Calculated properties

| Compound | Symmetry | Case | experiment | Theory | Remark | Result |
|---|---|---|---|---|---|---|
| indium monoselenide | - | isolated sheet | - | r2SCAN+D4 | - | E_vac − E_VBM 6.23 eV |
| cinnabar-type mercury telluride | - | at 2 GPa | HgTe (zinc blende, F-43m): highest zone-centre phonon = 116 cm⁻¹ (film, 1.5 K, resonant Raman scattering) | GGA-PBEsol | without LO-TO splitting | highest Γ-point phonon frequency 167 cm-1 |
| Au3Hg2 | C2/m | - | - | optB88-vdW | - | DOS within ~0.2 eV of E_F 0.273 states/eV per atom |
| IrMn | P4/mmm | +3% uniaxial strain along [110] | - | DFT-LDA | - | mean lateral strain ε_lat -0.866 % |
| cubic sodium tantalum vanadium oxide (Na2TaVO6) | Fm-3m | at 12 GPa | - | HSEsol | - | computed direct band gap 1.873 eV |
| hexagonal yttrium cobalt aluminum silicide (YCo3AlSi) | P63/mmc | - | - | MACE-MPA-0 (machine-learned potential) | - | C44 82.40 GPa |
| tetragonal Cr-Fe-Ni-Cu compound CrFeNiCu | P4mm | - | - | MACE-MPA-0 (machine-learned potential) | - | C44 120.3 GPa; VRH Poisson's ratio 0.324; longitudinal wave velocity of the polycrystalline aggregate 5.549 km s⁻¹; v_t (polycrystal) 2.829 km s⁻¹; Debye temperature from elastic wave velocities 417.6 K |
| trigonal manganese tungsten antimonide (MnWSb2) | P-3m1 | at 4.5 GPa | - | GGA-PBE | - | total magnetic moment per atom 0.77 μ_B/atom |
| C14 TiZn2 | P63/mmc | (0001)-plane biaxial strain: +3%, cell clamped out of plane | - | BLYP | - | strain energy 20.35 meV atom⁻¹; direction-averaged in-plane stress σ_ip (positive for tension) 6.961 GPa |
| tetragonal Ga4P2AsSb | I-4 | (110)-plane biaxial strain: +1.6%, cell clamped out of plane | - | GGA-PBEsol | - | orientationally averaged effective hole mass (harmonic average) 0.101 m₀; strain energy 5.682 meV atom⁻¹; direction-averaged in-plane stress σ_ip (positive for tension) 2.597 GPa |
| orthorhombic titanium niobium sulfide (TiNbS4) | Cmmm | - | - | PET-OMat-S (machine-learned potential) | - | B_0 86 GPa |
| InGaPAs | Pmn21 | +2% biaxial strain in the (001) plane, other dimensions held | - | GGA-PBE | - | strain energy 7.710 meV atom⁻¹; direction-averaged in-plane stress σ_ip (positive for tension) 2.358 GPa |
| orthorhombic barium copper chromium oxide (Ba4CuCrO6) | Cmcm | - | - | PBE+U | - | enthalpy of formation -2.45 eV atom⁻¹ |
| AuInTe2 | P-6m2 | at 2 GPa | - | SevenNet-l3i5 (machine-learned potential) | - | V/N 34.2 Å³/atom |
| monoclinic lithium tantalum niobium oxide (Li6TaNbO16) | C2 | - | - | SevenNet-l3i5 (machine-learned potential) | without LO-TO splitting | highest Γ-point phonon frequency 945 cm-1 |
| orthorhombic Ru-Co compound Ru3Co | Imm2 | uniaxial strain ∥ [010]: -3% | - | PBE+rVV10L | - | V/N 12.7 Å³/atom |
| FeCo2Cu | P4/mmm | - | - | PET-OMat-S (machine-learned potential) | - | enthalpy of formation 0.07 eV atom⁻¹ |
| Sn4S5Se3 | - | isolated sheet, uniaxial strain of +1% in the sheet plane, transverse to the shortest primitive vector, no Poisson relaxation | - | PW91 | - | computed direct band gap 1.064 eV |
| tetragonal lead iron niobium oxide (Pb2FeNbO6) | P4/mmm | ε_biax = -1.6% in the (001) plane | - | SCAN | - | total magnetic moment per atom 0.47 μ_B/atom |
| trigonal yttrium scandium nitride (YSc2N3) | P-3m1 | - | - | GGA-PBE | doubtful | C44 133.1 GPa; VRH Poisson's ratio 0.200; longitudinal wave velocity of the polycrystalline aggregate 8.629 km s⁻¹; v_t (polycrystal) 5.283 km s⁻¹; Debye temperature from elastic wave velocities 746.5 K |
| SnS | - | sheet, +1.5% biaxial strain in its plane | - | GGA-PBEsol | - | electron affinity 3.30 eV |
| trigonal Mg3SSe2 | P3m1 | uniaxial strain ∥ [11-20]: -1.5% | - | PBE0@PBE | - | computed direct band gap 4.155 eV |
| orthorhombic tungsten titanium sulfide (WTiS4) | Imma | - | - | PET-MAD-S 1.6 (machine-learned potential) | - | V/N 18.6 Å³/atom |
| orthorhombic tantalum tin sulfide (TaSnS4) | Cmmm | - | - | GGA-PBEsol | - | V/N 21.7 Å³/atom |
| tetragonal W-Al compound W2Al | P42/mnm | - | - | GGA-PBE | - | mass density 14.20 g/cm³; mean nearest-neighbour distance 2.566 Å; a-axis lattice constant 9.595 Å; unit-cell edge length c 5.014 Å; mean radius of the first coordination shell around the tungsten site 2.885 Å |
| rhombohedral sodium aluminate | R-3m | - | - | PBE+D3 | - | V/N 11.1 Å³/atom |
| monoclinic hafnium zirconium titanium oxide (HfZr2TiO8) | Cm | uniaxial strain ∥ [100]: +1.5% | - | PET-OMat-S+D3(BJ) (machine-learned potential) | - | V/N 13.6 Å³/atom |
| orthorhombic ZrTaSiGe | Pmm2 | at 16 GPa | - | LDA+SOC | - | computed band-gap energy 0.00 eV |
| cubic lithium strontium titanium hydride (LiSrTiH6) | F-43m | uniaxial strain ∥ [111]: -2% | - | RPBE | - | largest on-site spin moment 0.729 μ_B |
| CuAl2B6 | C2/m | - | - | GGA-PBEsol | - | mass density 3.999 g/cm³; mean nearest-neighbour distance 1.933 Å; a-axis lattice constant 8.266 Å; b lattice parameter 3.005 Å; unit-cell edge length c 6.139 Å; angle between the a and c axes of the conventional cell 96.75 ° |
| rhombohedral indium gallium aluminum oxide (InGaAl2O6) | R3 | ε_biax = -0.8% in the (0001) plane | - | HSE06@PBE | - | computed direct band gap 4.599 eV |
| rhombohedral CuGaOSe | R3m | at 3 GPa | - | GGA-PBEsol | - | a-axis lattice constant 3.503 Å; unit-cell edge length c 17.62 Å; mass density 6.073 g/cm³; mean nearest-neighbour distance 2.105 Å; shortest bond length from Cu to its first coordination sphere 2.044 Å; longest Cu bond length in the first coordination shell 2.280 Å |